First-principles data

According to mTASK, orthorhombic Sr2(VO)3(SeO3)5 (space group Pnma) (r2SCAN+U relaxed structure) has a calculated least direct gap of 2.32 eV. According to PBE+U, pyrite-type MnSe2 (space group Pa-3) has an energy of formation of -0.56 eV per atom. Experiment gives it a formation enthalpy of -180.5 kJ/mol, or -0.6236 eV/atom (single crystal, 298.15 K, recalculated from 630-760 K with estimated heat capacity, emf). At the AM05 level, tetragonal SnO shows a volume of 17.6 Å³ per atom. In experiments on it, the volume is 18.13 Å³/atom (296 K, diffraction). At the RPBE level, w-AlN shows an isotropic shear modulus of 118 GPa, an isotropic Young's modulus of 293 GPa, an isotropic Poisson's ratio of 0.237, an elastic constant C11 of 362 GPa, an elastic constant C12 of 120 GPa and an elastic constant C13 of 91.9 GPa. Experimentally, AlN (P63mc) has a shear modulus of 130 GPa (polycrystal, ultrasonic), a Young's modulus of 330 GPa (substrate ceramic), a Poisson's ratio of 0.24 (ceramic, 298 K, hot-pressed), a C11 of 411 GPa (wurtzite, single crystal, Brillouin scattering), a C12 of 149 GPa and a C13 of 99 GPa. According to revPBE, CaZn2N2 (space group P-3m1) has an energy of formation of -0.24 eV per atom. At the r2SCAN+rVV10 level, C15 TaV2 shows a bulk modulus of 213 GPa. Measurements on it find a bulk modulus of 194 GPa (C15, 298 K). At the revPBE level, Mo3Sb7 (space group Im-3m) shows a spin moment of Mo of 0.00 μB. At the DD-RSH-CAM with spin-orbit coupling level, tetragonal LaCuOTe (space group P4/nmm) (at the r²SCAN equilibrium geometry) shows a calculated band gap of 2.41 eV. Experiment gives LaCuOTe (P4/nmm) a band gap of 2.3 eV (ZrCuSiAs type). According to B3LYP, B1 AgF has a TO phonon at Γ of 148 cm⁻¹. Measurements on AgF (Fm-3m) find a zone-centre TO phonon of 5.1 THz, or 170 cm⁻¹ (NaCl structure). At the r2SCAN meta-GGA level, Y2C electride shows an energy of formation of -0.42 eV per atom. According to r2SCAN+rVV10, tetragonal Th3Si2 (space group P4/mbm) has a cohesive energy of 6.43 eV per atom. According to MS2, chalcopyrite ZnGeAs2 (space group I-42d) has a calculated band gap of 0.72 eV. In experiments on it, the band gap is 1.15 eV. At the HSEsol level, cubic ZnTe (space group F-43m) shows an energy of formation of -0.58 eV per atom. In experiments on it, the formation enthalpy is -119 kJ/mol, or -0.618 eV per atom (at 298 K). According to BEEF-vdW, CdCl2-type NiI2 (space group R-3m) (remark: in its own antiferromagnetic order) has a net moment of 0.00 μB per atom. At the G0W0@r2SCAN level, rhombohedral In(OH)3 (space group R-3) (at the r²SCAN equilibrium geometry) shows a calculated least direct gap of 5.78 eV. Experiment gives In(OH)3 (Im-3) a band gap of 5.17 eV. According to r2SCANh, triclinic TlInP2Se6 (space group P-1) (at the r2SCAN+rVV10 geometry) has a calculated band gap of 2.28 eV.